{"compound": "Mn2TeO6", "space_group": "P42/mnm, No. 136", "method": "GGA-PBE", "ΔE_f [eV per atom]": -1.37}
{"compound": "Mn4CdO5", "space_group": "I-4, No. 82", "method": "PBE+U", "ΔE_f [eV per atom]": -1.86}
{"compound": "KLi4Br5", "space_group": "P21", "method": "r²SCAN", "ΔE_f [eV per atom]": -1.77}
{"compound": "PaTh3O8", "space_group": "Pm-3m, No. 221", "method": "r²SCAN", "ΔE_f [eV per atom]": -4.09}
{"compound": "MnCuTeO6", "space_group": "P42nm, No. 102", "method": "HSE", "ΔE_f [eV per atom]": -1.06}
{"compound": "shandite-type Ni3Pb2Se2", "space_group": "R-3m", "method": "r²SCAN", "ΔE_f [eV per atom]": -0.27}
{"compound": "BeY3I3", "space_group": "P-31m, No. 162", "method": "r²SCAN", "ΔE_f [eV per atom]": -0.89}
{"compound": "β-CuPd", "method": "r²SCAN", "ΔE_f [eV per atom]": -0.12, "observed": "formation enthalpy -25.3 kJ/mol"}
{"compound": "ScOBr", "space_group": "Pmmn, No. 59", "method": "vdW-DF3-opt2", "ΔE_f [eV per atom]": -2.92}
{"compound": "Ag2PdTaSe4", "space_group": "I-42m", "method": "GGA-PBE", "ΔE_f [eV per atom]": -0.26}
{"compound": "CrLi3O4", "space_group": "Pmn21, No. 31", "method": "r²SCAN", "ΔE_f [eV per atom]": -2.21}
{"compound": "La3ZrAs5", "space_group": "P63/mcm", "method": "r²SCAN", "ΔE_f [eV per atom]": -1.48}
{"compound": "SnRh2Mg", "space_group": "Fm-3m, No. 225", "method": "r²SCAN", "ΔE_f [eV per atom]": -0.67}
{"compound": "LiAsF6", "space_group": "R-3, No. 148", "method": "r²SCAN", "ΔE_f [eV per atom]": -2.59}
{"compound": "Fe5U3Ge2", "space_group": "P4/mmm, No. 123", "method": "r²SCAN", "ΔE_f [eV per atom]": 0.04}
{"compound": "GeTa3Se6", "space_group": "P6322, No. 182", "system": "NM calculation", "method": "r²SCAN", "ΔE_f [eV per atom]": -0.79}
{"compound": "Lu2Te3", "space_group": "Fddd, No. 70", "method": "r²SCAN+D4", "ΔE_f [eV per atom]": -1.56}
{"compound": "Ga2P3H3", "space_group": "Cc, No. 9", "method": "r²SCAN", "ΔE_f [eV per atom]": -0.21}
{"compound": "NaYS2", "space_group": "R-3m", "method": "GGA-PBE", "ΔE_f [eV per atom]": -1.88}
{"compound": "ZrCl2", "space_group": "Pnma, No. 62", "method": "r²SCAN+rVV10", "ΔE_f [eV per atom]": -1.99, "observed": "ZrCl2 (phase not stated): formation enthalpy -124 kcal/mol"}
{"compound": "AlSiN2H", "space_group": "Pca21, No. 29", "method": "GGA-PBE", "ΔE_f [eV per atom]": -0.88}
{"compound": "VCr2O6", "space_group": "Cm, No. 8", "method": "r²SCAN+U", "ΔE_f [eV per atom]": -2.24}
{"compound": "SnNiCo", "space_group": "P63/mmc, No. 194", "method": "r²SCAN+rVV10", "ΔE_f [eV per atom]": -0.01}
{"compound": "DyPd2Si", "space_group": "Pnma", "method": "r²SCAN", "ΔE_f [eV per atom]": -1.02}
{"compound": "GeHF3", "space_group": "R3m, No. 160", "method": "rev-vdW-DF2", "ΔE_f [eV per atom]": -1.84}
{"compound": "InLu2Rb3O6", "space_group": "C2/m, No. 12", "method": "HSE", "ΔE_f [eV per atom]": -2.31}
{"compound": "Cs3CoO3(O2)", "space_group": "Ima2", "method": "r²SCAN+U", "ΔE_f [eV per atom]": -1.25}
{"compound": "Fe2Mn2La4O11", "space_group": "P1, No. 1", "method": "r²SCAN", "ΔE_f [eV per atom]": -2.80}
{"compound": "KSbP2O8", "space_group": "C2/m, No. 12", "method": "r²SCAN", "ΔE_f [eV per atom]": -2.17}
{"compound": "Be2ZnN2", "space_group": "P-4m2, No. 115", "method": "r²SCAN", "ΔE_f [eV per atom]": -0.79}
{"compound": "AuMg3", "space_group": "Pm-3n, No. 223", "method": "r²SCAN", "ΔE_f [eV per atom]": -0.30}
{"compound": "Ta2Ti5Be3N9", "space_group": "R3m, No. 160", "method": "r²SCAN", "ΔE_f [eV per atom]": -1.60}